Calculations on CoI₃ (space group C2/m, monoclinic) with r2SCAN+rVV10 yield a volume of 31.1 Å³ per atom.
Calculations on MoPd₈ (space group I4/mmm, tetragonal) (+0.75% biaxial strain in the (001) plane) with MACE-MPA-0 (machine-learned potential) yield a volume of 15.4 Å³ per atom.
With PBEsol, we obtain for SnPtS4 (space group P-4m2) (+2% uniaxial strain along [001]) a volume of 21.9 Å³ per atom.
With PET-OMat-S (machine-learned potential), we obtain for SnGe₄Si₇ (space group Cm, monoclinic) (-3% biaxial strain in the (010) plane) a volume of 21.6 Å³ per atom.
With PBEsol, we obtain for CdSnTe₂ (space group P4/mmm, tetragonal) a volume of 28.9 Å³ per atom.
With r2SCAN+rVV10, we obtain for Sc₄Se₄TeS (space group C2/m, monoclinic) a volume of 24.8 Å³ per atom.
Calculations on Hf₂TiSSe₅ (space group P3m1, trigonal) (+0.5% biaxial strain in the (0001) plane) with HSE06+D3 yield a volume of 24.2 Å³ per atom.
With r²SCAN, we obtain for Ca2LaAsO6 (space group P21/c) a volume of 13.0 Å³ per atom.
With MS0, we obtain for GaAlBSb₃ (space group Cm, monoclinic) a volume of 25.2 Å³ per atom.
With r²SCAN, we obtain for In₅N₄P (space group R3m, rhombohedral) a volume of 17.4 Å³ per atom.
With r²SCAN, we obtain for cubic BaTiO₃ (space group Pm3̄m, cubic) a volume of 12.7 Å³ per atom. As measured, it has a volume of 13.14 Å³/atom (298 K, diffraction).
Calculations on ZrVPd₂Si₄ (space group Pmmm, orthorhombic) with PBEsol yield a volume of 14.2 Å³ per atom.
With PET-OMAD-S (machine-learned potential), we obtain for Mg3Zn3S5Se (space group P1) (+2.4% uniaxial strain along [100]) a volume of 21.5 Å³ per atom.
Calculations on AgCuF₃ (space group Pm3̄m, cubic) with PET-OMat-S (machine-learned potential) yield a volume of 12.9 Å³ per atom.
With PBEsol, we obtain for FeCuSi (space group Cmcm) (at 16 GPa) a volume of 10.3 Å³ per atom.
With HSE06, we obtain for AgTeS2 (space group Pmn21) (+1% biaxial strain in the (010) plane) a volume of 25.4 Å³ per atom.